Calculated properties

formula  symmetry  case  method  remark  result  observed
Zr5Mo  C2/m  +1.2% biaxial strain in the (001) plane  DFT-HSE06  -  calculated band gap E_g 0.00 eV  -
WRuN  P2/m  -  PET-OMAD-S (machine-learned potential)  -  wavenumber of the lowest-lying optical phonon at the Brillouin zone centre (negative if imaginary) 125.6 1/cm  -
BaAu  P63/mmc  -  DFT-HSE06  doubtful: it includes the strain energy of another functional's geometry  formation enthalpy -0.60 eV per atom  -
MnRh2Al3  P4/mmm  -1.5% biaxial strain in the (001) plane  DFT-HSE06  -  magnetization M 0.51 μ_B/atom  -
AuAgCu  Imm2  -  DFT-PBEsol  -  average DOS within approximately ±0.2 eV of the Fermi level 0.268 states/eV per atom; ⟨v_F⟩ 10.91 10⁵ m/s; isotropic shear modulus μ (Hill approximation) 30.67 GPa; Hill-averaged Young's modulus 86.11 GPa; direction-averaged Drude plasma frequency 7.847 eV; bulk resistivity × MFP, directional mean 9.404 10⁻¹⁶ Ω m²  -
La2ZnHgHf2As6  Pm  -  DFT-PBEsol  -  average DOS within approximately ±0.4 eV of the Fermi level 0.170 states/eV per atom; isotropic shear modulus μ (Hill approximation) 40.75 GPa; Hill-averaged Young's modulus 102.6 GPa; Γ-point frequency of the computational cell's topmost phonon branch 223.6 1/cm; isotropic Poisson ratio (VRH) 0.259; polycrystalline longitudinal elastic wave velocity v_l 3.868 km s⁻¹  -
Lu3C  Immm  on the lattice of Y3C  PET-OMat-S (machine-learned potential)  without LO-TO splitting  highest Γ-point phonon frequency 365 1/cm  -
YPt4Ag  F-43m  -  DFT-HSE06  -  average DOS within approximately ±0.2 eV of the Fermi level 0.508 states/eV per atom  -
cadmium germanium diphosphide chalcopyrite  -  -  DFT-HSE06  -  calculated direct band gap 1.670 eV  band gap = 1.8 eV
Mo6AlSn  Pm-3  -  LAK  -  calculated band gap E_g 0.00 eV  -
NaSnH  Ama2  -  PET-OMAD-S (machine-learned potential)  -  wavenumber of the lowest-lying optical phonon at the Brillouin zone centre (negative if imaginary) 58.02 1/cm  -
Ga7As3Sb4  R3m  -  DFT-r2SCAN  -  theoretical density 5.429 g cm⁻³; average distance from each atom to its closest neighbor 2.538 Å; a-axis lattice constant 4.203 Å; unit-cell edge length c 71.95 Å; average distance from the Ga site to its 4 nearest neighbors 2.574 Å  -
Sb2O5  Fdd2  -  DFT-r2SCAN  doubtful: two programs disagree under PBEsol  unit-cell edge length c 4.907 Å  -
InGa2TeSSe  Cm  -  r²SCAN+D3(BJ)  -  atomic volume 27.6 Å³ per atom  -
Ba2CuZnO4  P4/mmm  -  DFT-HSE06  -  atomic volume 17.6 Å³ per atom  -
RbK2Ag3Sb2  R-3m  -  PET-OMat-S+D3(BJ) (machine-learned potential)  -  formation enthalpy -0.30 eV per atom  -
Mg3ZnSn2O8  P-3m1  -  DFT-PBEsol  doubtful  directional harmonic mean hole mass ⟨1/m_h*⟩⁻¹ 1.579 m_0  -
CaCu2AlS4  I-42m  -  DFT-PBEsol  -  elastic tensor component C44 22.41 GPa; isotropic Poisson ratio (VRH) 0.342; polycrystalline longitudinal elastic wave velocity v_l 5.295 km s⁻¹; polycrystalline transverse sound velocity 2.592 km s⁻¹; θ_D from elastic constants 330.0 K  -
half-Heusler TiIrSb  F-43m  -  WC  -  bulk modulus 171 GPa  -
LuCoF6  R-3  -  DFT-PBEsol  -  theoretical density 4.671 g cm⁻³; average distance from each atom to its closest neighbor 1.939 Å; a-axis lattice constant 5.533 Å; unit-cell edge length c 13.99 Å; average distance from the Co site to its 6 nearest neighbors 1.913 Å  -
Nb5Mo  P4/mmm  -  vdW-DF2  without LO-TO splitting  highest Γ-point phonon frequency 216 1/cm  -
MoPt2-type VPt2  -  -  MEAM (force field)  without LO-TO splitting  highest Γ-point phonon frequency 271 1/cm  -
NaIF2  P63/mmc  -  PET-MAD-S 1.6+D3(BJ) (machine-learned potential)  doubtful: the cell is unstable against strain in DFT  elastic tensor component C11 40.51 GPa; elastic tensor component C12 14.39 GPa; elastic tensor component C13 19.69 GPa; elastic tensor component C33 73.44 GPa; elastic tensor component C44 -15.31 GPa  -
Sn2MgO2Cl2  C2/m  -  r²SCAN+rVV10  -  average distance from the Mg site to its 2 nearest neighbors 2.031 Å  -
Al4C2SSe  I-4  +5.4% shear strain between [100] and [001]  DFT-PBEsol  doubtful  mean clamped-ion dielectric constant 7.113; static refractive index n(0) averaged over directions 2.667  -
copper germanium selenide  Imm2  on the lattice of Cu2GeS3  DFT-PBEsol  -  average distance from each atom to its closest neighbor 2.246 Å; average distance from the Se site to its 4 nearest neighbors 2.272 Å  -
MnMoCo2  P4/mmm  -  MACE-MPA-0 (machine-learned potential)  -  Γ-point frequency of the computational cell's topmost phonon branch 219.2 1/cm  -
TaIr2Ni  P4/mmm  -  PET-OMat-S (machine-learned potential)  -  wavenumber of the lowest-lying optical phonon at the Brillouin zone centre (negative if imaginary) 114.0 1/cm  -
KRb3Mg4Bi4  I4mm  -  DFT-PBEsol  -  formation enthalpy -0.50 eV per atom  -
bcc elemental sodium  -  -2.25% biaxial strain in the (111) plane  DFT-r2SCAN  -  electron-phonon resistivity at 300 K 2.9 micro-ohm cm  unstrained Na (Im-3m): resistivity = 4.3 μΩ cm (273 K)
Sr3CaO4  Cmmm  -  TASK  -  directional harmonic mean hole mass ⟨1/m_h*⟩⁻¹ 0.994 m_0  -
CaCu4P2  R-3m  -  DFT-PBEsol  -  atomic volume 14.3 Å³ per atom  -